Formula  Space group  System  Functional  Remark  Result  experiment
Sb4SSe3Te2  R3m  -  EV93  -  hole eff. mass (directional harmonic avg.) 0.537 m₀  -
TiAuZn4  P6/mmm  -  SevenNet-0 (machine-learned potential)  without LO-TO splitting  highest optical phonon frequency at Γ 219 cm^-1  -
TiPd2In  Fm-3m  -  BEEF-vdW  -  atomic volume 17.1 Å3/atom  -
Zn4SSe2Te  I-42m  -  BEEF-vdW  -  electron effective mass m* 0.10 m₀  -
Cs2SnCl2I2  I4/mmm  -  WC  -  hole eff. mass (directional harmonic avg.) 0.280 m₀  -
Zr8AgAuIn2  C2/m  +2% biaxial strain parallel to (001)  r²SCAN  -  lowest optical-branch frequency at the BZ center (negative for an imaginary mode) 60.37 cm^-1  -
Sn2GeSi5  Cmm2  -  r²SCAN  without LO-TO splitting  highest optical phonon frequency at Γ 454 cm^-1  -
PbGe2  P-3m1  -  v2-sregTM  -  theoretical energy band gap 0.00 eV  -
PbSe2  I4/mcm  at a pressure of 1.5 GPa  r²SCAN  -  atomic volume 26.5 Å3/atom  -
1T-SiTe2  -  [11-20] axis strained uniaxially by -2%  HSE06+D3(BJ)  -  lowest optical-branch frequency at the BZ center (negative for an imaginary mode) 89.39 cm^-1  -
Mg3SnSe4  I-42m  -  rMS-RPBEl  -  atomic volume 30.0 Å3/atom  -
ScRh3  P6_3/mmc  -  PBEsol  -  theoretical energy band gap 0.00 eV  -
Mo3Te5Se  R3  -  rVV10  -  lowest optical-branch frequency at the BZ center (negative for an imaginary mode) 92.01 cm^-1  -
CuGaO2  I-42d  -  PBEsol  without LO-TO splitting  highest optical phonon frequency at Γ 645 cm^-1  CuGaO2 (rhombohedral delafossite, R-3m): highest zone-centre phonon 729 cm⁻¹ (Raman spectroscopy)
Bi2Te2O7  C2/m  [100] axis strained uniaxially by -1%  HSE06  -  theoretical Eg^dir 4.127 eV  -
Sc3In3AlGaN8  P2/m  -  PET-OMat-S (machine-learned potential)  -  enthalpy of formation -0.71 eV per atom  -
TaPd2Al  P4/mmm  +2% biaxial strain in the (001) plane  PBEsol  -  theoretical energy band gap 0.00 eV  -
Fr2KScI6  Fm-3m  in the Fr2KYI6 lattice  HSE06+BSE  -  lowest direct exciton binding energy 1.480 eV; lowest dipole-allowed exciton energy 2.490 eV  -
Mg2Al3GaO8  Cm  -  HSE06  -  theoretical energy band gap 6.32 eV  -
Ga3Al2P2Sb3  R3m  on the lattice of Ga3Al2P2As3  PBEsol  -  density of states within about 0.2 eV of the Fermi energy 0.061 states/eV per atom  -
LuSc3C2Cl4  Pm  -  MS-PBEl  -  hole eff. mass (directional harmonic avg.) 0.991 m₀  -
MgZnGa  P6_3/mmc  -  MS2  -  density of states within about 0.2 eV of the Fermi energy 0.311 states/eV per atom  -
CsRb2Cl3  P-3m1  -  N12  doubtful  hole eff. mass (directional harmonic avg.) 2.297 m₀  -
Ni3SnN  Pm-3m  -1.5% biaxial strain in the (111) plane  LAK  -  atomic volume 12.1 Å3/atom  -